Simulation summary

1. Cd2MgWO6 [I4/m]: DFT (PBE) (remark: doubtful) hole eff. mass (directional harmonic avg.) 3.564 m₀
2. Zn5S3SeTe [Imm2], -0.5% biaxial strain in the (001) plane: r2SCAN meta-GGA (remark: doubtful) hole eff. mass (directional harmonic avg.) 0.483 m₀
3. Co1 O4 Sb1 [I-4m2], +1.6% biaxial (100) strain at constant perpendicular cell length: DFT (PBE) (remark: doubtful) net magnetization 0.17 μB/atom
4. C2 Ge1 W1 [P3m1]: DFT (PBEsol) calculated density 9.443 g cm⁻³, average nearest-neighbour interatomic distance 1.982 angstrom, unit cell dimension a 3.184 angstrom, c-axis length 22.47 angstrom, mean bond length between the Ge site and its 4 nearest neighbours 1.975 angstrom
5. Li1 Rh1 [P-6m2], -3% biaxial (0001) strain at constant perpendicular cell length: DFT (PBEsol) (remark: without LO-TO splitting) highest-frequency Γ mode without LO–TO splitting 459 cm-1
6. N3 Nb1 Ta1 V1 [P3m1], +3.6% biaxial (0001) strain at constant perpendicular cell length: DFT (PBE) energy difference ΔE with respect to the unstrained lattice 58.28 meV atom⁻¹, average in-plane stress (σ<sub>xx</sub> + σ<sub>yy</sub>)/2 (tensile > 0) 23.49 GPa
7. ordered Hf<sub>0.5</sub>Ti<sub>0.5</sub>N [P-6m2], -3% biaxial (10-10) strain at constant perpendicular cell length: DFT (PBEsol) DOS within ~0.2 eV of E<sub>F</sub> 0.663 states/eV per atom, spin polarisation near the Fermi level 7.31 %, max. atomic spin moment m<sub>s</sub> 0.280 μB, average in-plane stress (σ<sub>xx</sub> + σ<sub>yy</sub>)/2 (tensile > 0) -23.56 GPa
8. Bi1 S1 Sb1 Te2, 2D slab: HSE06@PBE (remark: doubtful) electron affinity χ 4.09 eV
9. L12 NbZn<sub>3</sub>: DFT-LDA DOS within ~0.2 eV of E<sub>F</sub> 0.340 states/eV per atom, mean carrier speed at the Fermi energy 5.554 10⁵ m/s
10. Pb1 S1 Se1 Zn1 [P3m1], +3% [0001] uniaxial strain: DFT-LDA lowest ω<sub>opt</sub>(Γ) (< 0 if imaginary) 13.26 cm-1
11. Al1 Cu1 Ti1 [P3m1]: MACE-MPA-0 (machine-learned potential) volume per atom 15.1 Å3/atom
12. InAlSb2 [P-4m2], +0.5% uniaxial strain along [100]: PBE+D3(BJ) hole eff. mass (directional harmonic avg.) 0.081 m₀, energy difference ΔE with respect to the unstrained lattice 0.172 meV atom⁻¹, stress along the uniaxial loading direction (positive for tension) 0.336 GPa
13. ordered Ba<sub>0.5</sub>Sr<sub>0.5</sub>Hg<sub>5</sub> [P6/mmm]: DFT-LDA (remark: doubtful: it includes the strain energy of another functional's geometry) ΔH<sub>f</sub> -0.31 eV per atom
14. Hg1 Te6 Zn5 [P3m1]: PET-OMat-S (machine-learned potential) ΔH<sub>f</sub> -0.41 eV per atom
15. Se2 W1 [Pa-3]: GFN1-xTB (tight binding) v<sub>t</sub> (polycrystal) 2.420 km/s, Debye temperature (elastic) 304.6 K; vs experimental value: Se2 W1 (P63/mmc): Debye temperature = 235 K (polycrystal, calorimetric, relaxation calorimetry)
16. Al1 Ga1 In2 O6 [R3], -2.25% [1-100] uniaxial strain: DFT (PBEsol) volume per atom 10.6 Å3/atom
17. Al1 F6 K2 Na1 [Fm-3m]: PBE+D3 (remark: doubtful) hole eff. mass (directional harmonic avg.) 3.947 m₀
18. As2 In4 P1 Sb1 [Cm]: PET-MAD-S 1.6+D3(BJ) (machine-learned potential) volume per atom 28.8 Å3/atom
19. As1 Au1 Co1 [P-62m]: DFT (PBE) DOS within ~0.2 eV of E<sub>F</sub> 0.997 states/eV per atom, spin polarisation near the Fermi level -60.28 %, max. atomic spin moment m<sub>s</sub> 1.046 μB
20. Co1 O6 Rh1 Sb2 [P4mm]: DFT (PBE) (remark: doubtful: it includes the strain energy of another functional's geometry) ΔH<sub>f</sub> -0.70 eV per atom
21. TaTiCN [R3m]: revTPSS (remark: doubtful: it includes the strain energy of another functional's geometry) ΔH<sub>f</sub> -1.20 eV per atom
22. S6 Sn2 Ti1 [P-3m1], -2.4% (0001) biaxial strain: PBE+D3(BJ) hole eff. mass (directional harmonic avg.) 0.225 m₀, energy difference ΔE with respect to the unstrained lattice 13.21 meV atom⁻¹, average in-plane stress (σ<sub>xx</sub> + σ<sub>yy</sub>)/2 (tensile > 0) -4.218 GPa
23. Ge1 O1 P2 Si1 [P2<sub>1</sub>], +1.5% (010) biaxial strain: HSE06@PBE calculated smallest valence-to-conduction band gap at the same k-point 2.335 eV
24. InGaTeSe [P2/m], -1.6% uniaxial strain along [001]: r2SCAN meta-GGA volume per atom 25.6 Å3/atom
25. Ir1 Ru1 [P-6m2]: DFT (PBEsol) unit cell dimension a 2.708 angstrom, c-axis length 4.307 angstrom, calculated density 17.81 g cm⁻³, average nearest-neighbour interatomic distance 2.661 angstrom, smallest first-neighbour distance of iridium 2.661 angstrom, maximum first-shell bond length around iridium 2.708 angstrom
26. willemite-II Si3N4 [I-43d], -2% uniaxial strain along [111]: PET-OMAD-S (machine-learned potential) energy difference ΔE with respect to the unstrained lattice 5.808 meV atom⁻¹, stress along the uniaxial loading direction (positive for tension) -9.812 GPa
27. C1 Mo1 N2 Ta2 [Amm2]: r2SCAN meta-GGA calculated band gap 0.00 eV
28. C2 Si1 Ti1 [P3m1], +1% [0001] uniaxial strain: DFT (PBEsol) calculated band gap 1.04 eV
29. Mg1 O4 Sn1 Zn2 [P-42m]: TPSS (remark: doubtful: it includes the strain energy of another functional's geometry) ΔH<sub>f</sub> -1.57 eV per atom
30. CdZnF4 [Cmmm], at 12 GPa: HSE06@PBE calculated band gap 5.40 eV
31. W2MoO9 [P-3m1], +1.6% uniaxial strain along [0001]: r2SCAN meta-GGA (remark: doubtful) electron effective mass 0.24 m₀
32. Ce2HfO6 [Immm]: MACE-MPA-0 (machine-learned potential) G<sub>VRH</sub> 65.39 GPa, E<sub>Hill</sub> 176.7 GPa, relative energy vs. the P-3m1 polymorph 2.96 meV atom⁻¹, Poisson's ratio (Hill) 0.351, longitudinal sound speed in the polycrystalline material 5.947 km/s, v<sub>t</sub> (polycrystal) 2.846 km/s